Calculated properties

β-Mg3As2 (space group P-3m1) by PET-OMat-S+D3(BJ) (machine-learned potential) => isotropic shear modulus μ (Hill approximation) 27.81 GPa, polycrystalline Young's modulus (Hill) 72.12 GPa, elastic stiffness constant C11 104.1 GPa, elastic stiffness constant C12 46.81 GPa, elastic stiffness constant C13 36.43 GPa, elastic stiffness constant C33 88.33 GPa
Bi-V by PET-MAD-S 1.6 (machine-learned potential) => isotropic shear modulus μ (Hill approximation) 10.90 GPa, polycrystalline Young's modulus (Hill) 30.73 GPa, elastic stiffness constant C11 61.88 GPa, elastic stiffness constant C12 53.52 GPa, elastic stiffness constant C44 20.27 GPa, VRH Poisson's ratio 0.409; vs experiment: Bi (R-3m): shear modulus = 12 GPa (static), Young's modulus = 31.7 GPa (298 K); Bi (rhombohedral): Poisson's ratio = 0.33 (polycrystal, derived from measured elastic moduli)
Lu2GaAlO6 (space group P-6m2) by MACE-MPA-0+D3(BJ) (machine-learned potential) => isotropic shear modulus μ (Hill approximation) 80.95 GPa, polycrystalline Young's modulus (Hill) 209.8 GPa, elastic stiffness constant C11 248.2 GPa, elastic stiffness constant C12 119.9 GPa, elastic stiffness constant C13 140.9 GPa, elastic stiffness constant C33 245.0 GPa
GaP (space group F-43m), same cell size and shape as GaAs by DFT (LDA) => isotropic shear modulus μ (Hill approximation) 48.73 GPa, polycrystalline Young's modulus (Hill) 110.3 GPa, elastic stiffness constant C11 100.0 GPa, elastic stiffness constant C12 24.79 GPa, elastic stiffness constant C44 57.96 GPa; vs experiment: unstrained GaP (F-43m): shear modulus = 56.5 GPa, Young's modulus = 142 GPa, C11 = 141.2 GPa (single crystal, 300 K), C44 = 70.33 GPa (single crystal, 300 K); unstrained GaP (cubic, F-43m): C12 = 62.5 GPa (single crystal)
Ga2B3P5 (space group Imm2) by MACE-MPA-0 (machine-learned potential) => isotropic shear modulus μ (Hill approximation) 53.89 GPa, polycrystalline Young's modulus (Hill) 137.5 GPa, VRH Poisson's ratio 0.276, Vickers hardness (empirical model) 8.137 GPa, longitudinal sound velocity vl (polycrystalline) 6.847 km/s, transverse acoustic velocity vT in polycrystalline form 3.809 km/s
Mg2HgSeTe2 (space group P3m1) by SevenNet-l3i5 (machine-learned potential) => isotropic shear modulus μ (Hill approximation) 13.47 GPa, polycrystalline Young's modulus (Hill) 35.86 GPa, elastic stiffness constant C11 56.39 GPa, elastic stiffness constant C12 27.26 GPa, elastic stiffness constant C13 22.07 GPa, elastic stiffness constant C33 63.28 GPa
6H-SiC, initial space group P63mc by MEAM (force field) => isotropic shear modulus μ (Hill approximation) 135.0 GPa, polycrystalline Young's modulus (Hill) 338.6 GPa, elastic stiffness constant C11 431.5 GPa, elastic stiffness constant C12 173.2 GPa, elastic stiffness constant C13 86.35 GPa, elastic stiffness constant C33 512.0 GPa; vs experiment: shear modulus = 183 GPa (α (mainly 6H), ceramic, pressureless sintered with B, residual graphite, density 3.163 g/cm3, ultrasonic wave speeds), Young's modulus = 470 GPa (6H, single crystal, 298 K, indentation on basal plane; platelets with minor 4H, indentation elastic recovery), C11 = 501 GPa (6-layer polytype, single crystal, 300 K), C12 = 92 GPa (6H, 300 K, ultrasonic resonance), C13 = 52 GPa (6-layer polytype, single crystal, 300 K), C33 = 560 GPa (6H)
SnSi4C5 (space group R3m) by PET-OMAD-S (machine-learned potential) => isotropic shear modulus μ (Hill approximation) 143.9 GPa, polycrystalline Young's modulus (Hill) 345.0 GPa, elastic stiffness constant C11 398.0 GPa, elastic stiffness constant C12 103.6 GPa, elastic stiffness constant C13 59.43 GPa, elastic stiffness constant C33 475.3 GPa